Computed values

DFT (PBEsol) predicts that beta-LiAl [Fd-3m] (-1% biaxial strain in the (001) plane) has a resistivity times mean free path, ρλ (in the basal plane) of 35.29 10⁻¹⁶ Ω m², a resistivity times mean free path, ρλ (along c) of 27.33 10⁻¹⁶ Ω m², an energy relative to the unstrained cell of 0.524 meV/atom and a mean in-plane stress, positive in tension of -0.644 GPa.
HSE06 hybrid DFT predicts that In2AlP3 [I-4m2] has a computed band gap of 2.19 eV.
In the lab, unstrained LaS (NaCl type, Fm-3m) shows a resistivity of 30 μΩ cm. r2SCAN meta-GGA gives rock-salt LaS [Fm-3m] (-2% biaxial strain in the (001) plane) a resistivity from phonons at 300 K (in the basal plane) of 15.16 μΩ cm, a resistivity from phonons at 300 K (along c) of 18.14 μΩ cm, an electron-phonon coupling constant λ of 0.420 and an electrons' mean free path at 300 K of 7.262 nm.
DFT (PBEsol) predicts that CsVBr3 [P63/mmc] (on the lattice of CsCdBr3) has a net magnetic moment of 0.60 μB/atom.
DFT (PBEsol) predicts that Ca1 O3 Zn2 [I4/mmm, #139] has a hole mass (harmonic mean over directions) of 0.953 m_e.
MS2 gives L21 ScPt2In a computed band gap of 0.00 eV.
As measured, unstrained Ca3NSb (Pm-3m) has a volume of 22.87 Å³/atom (diffraction). DFT (PBEsol) predicts that cubic antiperovskite Ca3NSb (+1.6% uniaxial strain parallel to [001]) has a volume of 22.4 Å³/atom.
LAK gives AlBNAs [R3m] (+2.4% biaxial strain in the (10-10) plane) an energy relative to the unstrained cell of 15.79 meV/atom and a mean in-plane stress, positive in tension of 8.366 GPa.
PET-OMAD-S (machine-learned potential) predicts that cubic RuSe2 (at p = 4.5 GPa) has a longitudinal speed of sound in a polycrystal of 6.040 km/s, a transverse speed of sound in a polycrystal of 3.551 km/s and an elastic Debye temperature of 458.0 K.
DFT (PBEsol) predicts that rock-salt SrSe [Fm-3m] has a shear modulus (Hill average) of 29.21 GPa, a Young's modulus (Hill average) of 72.18 GPa, an elastic constant C11 of 106.9 GPa, an elastic constant C12 of 14.70 GPa, an elastic constant C44 of 21.34 GPa and a Poisson's ratio (Hill average) of 0.235.
SevenNet-l3i5 (machine-learned potential) gives CdCSe3 [R-3c] (remark: doubtful: it relaxed to a cell whose proportions differ from the given one's by over 8%) a formation energy of 0.20 eV/atom.
HSEsol gives Hf1 Mo2 N4 Zr1 [P4/mmm, #123] (fixed HfZrTi2N4 cell) a computed band gap of 0.00 eV.